First-principles data

HSEsol predicts that Pb₄CuSe₄Cl (space group P3m1, No. 156) has a total magnetic moment per atom of 0.00 Bohr magnetons per atom.
DFT-r2SCAN gives Mg4B6O12S (space group I-43m) a V/N of 9.8 Å^3/atom.
r2SCANh gives Mg₃P₂ (space group P3̄m1, No. 164) (remark: without LO-TO splitting) a maximum zone-center phonon frequency (no LO-TO splitting) of 347 1/cm.
Boltzmann equation in PET-MAD, on a structure that the potential relaxed and DFT didn't predicts that Cs2SnTe3 (space group P-1) (temperature: 300) has an average κ_L at room temperature (MLIP, BTE) of 0.26 W/(m K), a phonon thermal conductivity in the direction of highest conductivity at room temperature from Boltzmann transport calculations with an ML potential of 0.33 W/(m K), a lowest principal lattice thermal conductivity (LTC) at room temperature from a phonon BTE calculation with a machine learning potential (MLP) of 0.14 W/(m K), an anisotropy factor κ_lat(max)/κ_lat(min) at room temperature from the BTE with MLIP force constants of 2.28, a κ_L,avg (300 K, isotopically pure, BTE, MLIP) of 0.26 W/(m K) and an average phonon linewidth as a percentage of frequency at room temperature from a BTE calculation with a machine learning potential (MLP) of 7.43 %.
DFT-PBEsol predicts that TiMoN2 (space group Pmmn) has a volumetric mass density of 7.53 g/cm3, a formation energy ΔE_cp relative to the most competing phases of 45 meV atom⁻¹ and a DOS at the Fermi level of 0.20 per eV per atom.
DFT-r2SCAN predicts that MoOF₄ (space group I4, No. 79) has a maximum phonon frequency ω_max at the Gamma point (no NAC) of 972 1/cm, a Raman shift of the strongest line from 700 to 1400 cm⁻¹ of 972 1/cm, a dS/dΩ of the strongest Raman line within 700–1400 cm⁻¹ of 193.6 10⁻⁹ per cm and steradian, an integrated intensity of the strongest Raman peak between 700 and 1400 cm⁻¹ relative to the whole spectrum of 46 % and a combined scattering efficiency of all Raman peaks from 700 to 1400 cm⁻¹ (longitudinal optical phonons omitted) of 247.9 10⁻⁹ per cm and steradian.
DFT-r2SCAN gives CaLaO₂ (space group I4₁/amd, No. 141) a V/N of 15.7 Å^3/atom.
phonons alone in r2SCAN, at 300 K predicts that Mg₂PdZnGe₂ (space group P4̄m2, No. 115) (spin-orbit: if heavy) has a r2SCAN electron-phonon resistivity at room temperature, SOC-corrected where applicable of 15.30 μΩ-cm and a r2SCAN electron mean free path at room temperature, including any spin-orbit correction of 10.0 nm.
r2SCANh gives Cu2WS4 (space group P-42c) a ΔE_f of -0.56 eV per atom.
DFT-r2SCAN predicts that ScSbO₄ (space group P2₁/c, No. 14) has a ΔE_f of -2.56 eV per atom.
DFT-r2SCAN gives CaNi₈F₂₄ (space group Pm3̄, No. 200) a V/N of 11.7 Å^3/atom.
AMSET (on r2SCAN's bands) predicts that Sc₃InO₆ (space group Pcca, No. 54) (wavelength: 193, thickness: 1200, diameter: 40, bias: 3, gap: HSE06, bands: semilocal) has an electron mobility in the photodiode of 106.2 cm²/(V s) and a μ_h (photodiode) of 5.8 cm²/(V s).
DFT-r2SCAN gives Y2Zn15Al2 (space group R-3m) a bulk modulus K of 95 GPa.
DFT-r2SCAN gives B₂AsP (space group I4̄2d, No. 122) (temperature: 300) a phonon thermal conductivity along the c axis at room temperature from r2SCAN Boltzmann transport calculations of 263.31 W/(m K) and an increase in κ_L from natural abundance to isotopically pure at room temperature in r2SCAN of 4.3 %.
r2SCANh gives PtSbAs (space group P2₁3, No. 198) a V/N of 20.2 Å^3/atom.
r2SCAN+rVV10 gives ordered Cu₂Cd₀.₅Zn₀.₅P₈ (space group P1̄, No. 2) a total magnetic moment per atom of 0.00 Bohr magnetons per atom.
DFT-r2SCAN predicts that CoOs₂As₆(102̄) (space group P1̄, No. 2) (NSP calculation) (remark: may be polar) has an E_surf of 1.49 J m-2.
Experiment gives CaAl2O4 (P21/c) a formation enthalpy of -2327 kJ/mol (298 K). DFT-r2SCAN predicts that CaAl₂O₄ (space group R3, No. 146) has a ΔE_f of -3.18 eV per atom.
DFT-r2SCAN predicts that ZnBeSi₂N₄ (space group Pc, No. 7) has a total magnetic moment per atom of 0.00 Bohr magnetons per atom.
r2SCANh predicts that KHI₂ (space group Pmn2₁, No. 31) has a calculated lowest direct bandgap of 5.09 eV, a calculated energy gap including spin-orbit interaction of 4.79 eV, a volumetric mass density of 3.14 g/cm3 and a formation energy ΔE_cp relative to the most competing phases of 22 meV atom⁻¹.
Experimentally, MgO (Fm-3m) has a band gap of 7.6 eV. DFT-HSE06 predicts that h-BN-type MgO has a calculated lowest direct bandgap of 5.05 eV.
Experimentally, Li2S (Fm-3m) has a bulk modulus of 41 GPa. DFT-r2SCAN predicts that cubic Li₂S has a bulk modulus K of 42 GPa.
DFT-r2SCAN predicts that Cs2MgTe2 (space group Cmc21) has an electronic dielectric permittivity ε_el (r2SCAN meta-GGA) of 4.31.
Boltzmann equation in PET-MAD, on a structure that the potential relaxed and DFT didn't predicts that ZnBe₃₁O₃₂ (space group P4̄3m, No. 215) (temperature: 300) has an average κ_L at room temperature (MLIP, BTE) of 81.33 W/(m K), a phonon thermal conductivity in the direction of highest conductivity at room temperature from Boltzmann transport calculations with an ML potential of 81.33 W/(m K), a lowest principal lattice thermal conductivity (LTC) at room temperature from a phonon BTE calculation with a machine learning potential (MLP) of 81.33 W/(m K), an anisotropy factor κ_lat(max)/κ_lat(min) at room temperature from the BTE with MLIP force constants of 1.00, a κ_L,avg (300 K, isotopically pure, BTE, MLIP) of 83.29 W/(m K) and an average phonon linewidth as a percentage of frequency at room temperature from a BTE calculation with a machine learning potential (MLP) of 0.24 %.